Compound  Space group  Case  Functional  Remark  Result  measured
NbW3S4Se4  Pm  -  PBE+D3(BJ)  -  density of electronic states g(E) within roughly 0.4 eV on either side of the Fermi level 0.251 states/eV per atom  -
NiCo4Fe5  P4/mmm  -  PBE+D2  -  density of electronic states g(E) within roughly 0.4 eV on either side of the Fermi level 0.841 states/eV per atom; spin polarization around the Fermi energy -65.35 %; highest spin magnetic moment among all atomic sites 2.779 Bohr magnetons  -
rock-salt ZnO  Fm-3m  (110) surface, 9.1 Å film  PBEsol  -  workfunction 5.21 eV  ZnO (wurtzite, P63mc): work function 4.5 eV (nominal, varies with doping and surface)
ordered Ga0.25Al0.75N  P3m1  neutral aluminum-site vacancy (site 2 of 3), supercell size: 32 atoms, reference: pure elements  PBE+D3(BJ)  doubtful: it includes the strain energy of another functional's geometry  defect formation enthalpy ΔHf 9.65 eV  -
Sn2SiGe3  P3m1  antimony atom occupying a germanium lattice site (next to 1 Si and 3 Sn), site fraction 1/12  r2SCAN+SOC  doubtful: it includes the strain energy of another functional's geometry  ΔE_sub 0.71 eV  -
PbPTe3  -  selenium atom occupying a phosphorus lattice site in a sheet, site fraction 1/6  PBEsol  -  workfunction 4.47 eV  -
Cr2Nb2CN  P4mm  tungsten atom occupying a niobium lattice site (next to 4 C and 1 N), site fraction 1/8  r2SCAN+rVV10  -  density of electronic states g(E) within roughly 0.4 eV on either side of the Fermi level 0.411 states/eV per atom  -
C54 TiGe2  Fddd  -  r2SCAN  -  a 5.030 Å; b 8.616 Å; cell length c 8.758 Å  a = 8.618, b = 5.037, c = 8.796 Å (powder XRD, on the paper's own axes)
LaSi2NbO8  I-4m2  -  MACE-MPA-0 (machine-learned potential)  -  mean atomic volume 12.3 A^3/atom  -
Y2TaNbO8  C2  neutral O interstitial, 24-atom cell  PBEsol  -  largest displacement of a host atom 0.851 Å  -
Al7P4As3  R3m  tin atom occupying a phosphorus lattice site (site 1 of 4), x_Sn = 8.33%  PBE  doubtful: the moment doesn't fit the electron count, so bands are partly filled on this k-mesh  calculated widest DOS gap near the Fermi level EF 0.891 eV; calculated E_gap (HOMO-LUMO) 0.000 eV  -
ordered InSe0.5S0.5  Cm  2D sheet, layer count 2  vdW-DF-cx  -  harmonic average of the effective mass of holes over crystal directions 2.398 mₑ  -
ordered Sn0.5Ge0.5O2  P21/c  -  rigid-ion Morse (force field)  -  mean atomic volume 10.0 A^3/atom  -
Ti4TaHf3Si8  Pm  -  PBE  doubtful: it includes the strain energy of another functional's geometry  heat of formation -0.72 eV per atom  -
TiWSi2(100) surface  Imm2  d_slab = 6.2 Å  PBEsol  -  average nearest-neighbor distance 2.494 Å; film thickness measured between the outermost atomic centers 4.525 Å; separation of the closest pair of atoms 2.459 Å  -
Y2Lu2N3F3  Pm  -  r2SCAN  doubtful: it includes the strain energy of another functional's geometry  heat of formation -2.87 eV per atom  -